Computed values

r2SCAN meta-GGA run on Ge2OsV5 [No. 115] finished: net moment = 0.0 μB/atom
HSE06 hybrid DFT run on CuRbSe [No. 194] finished: theoretical band gap = 1.3 eV
r2SCAN+rVV10 run on I3IrTe6 [No. 167] finished: density = 6.45 g/cm³, energy above competing phases = -21 meV/atom, cohesive energy = 2.91 eV/atom
HSE06 hybrid DFT run on Cs2TlF5 [P4/mmm] finished: volume = 25 Å³/atom
r2SCAN meta-GGA run on Cs2Rh2Sn3O10 [C2/m] finished: density = 6.86 g/cm³, energy above competing phases = -21 meV/atom, cohesive energy = 4.53 eV/atom
G₀W₀@r2SCAN run on potassium thioantimonate [No. 36] finished: theoretical excess of the least direct gap over the band gap by G0W0, before the exciton = 0.00 eV
r2SCAN meta-GGA run on CoCsMn3P3 [No. 25] finished: volume = 20 Å³/atom
a constant relaxation time in r2SCAN with spin-orbit coupling run on B3GeNa2 [No. 166], temperature: 300, doping: 20 finished: Seebeck coefficient with 10²⁰ electrons per cm³ at 300 K from the bands alone = -159 μV/K, Seebeck coefficient with 10²⁰ holes per cm³ at 300 K from the bands alone = 241 μV/K
r2SCAN+rVV10 run on CuFe4S4 [Pmmn] finished: net moment = 0.0 μB/atom
r2SCAN+rVV10 run on As2Hg [No. 33] (remark: the crystal is unstable) finished: energy given off on taking up O2 = 4.44 eV per molecule
DFT (PBE) run on NiZr2 [No. 70] finished: shear modulus = 24.5 GPa, Young's modulus = 69 GPa; vs experiment: NiZr2 (I4/mcm): Young's modulus 76.82 GPa (polycrystal, film, nanoindentation)
r2SCAN+rVV10 run on AsSe2Tl [No. 166] finished: net moment = 0.0 μB/atom
DFT (PBE) run on Bi2DyIO4 [No. 123] (remark: 4f moments left out) finished: net moment = 0.0 μB/atom
r2SCAN+U run on MnNi4O5 [No. 87] finished: volume = 9 Å³/atom
PBE+U run on La4CuFe3O12 [P-1] finished: largest atomic moment = 3.82 μB, magnetisation = 0.14 T, lead of parallel spins over the best other order = -110 meV per magnetic atom
r2SCAN+rVV10 run on ordered Cs0.5K0.5SrCl3 [No. 26] finished: net moment = 0.0 μB/atom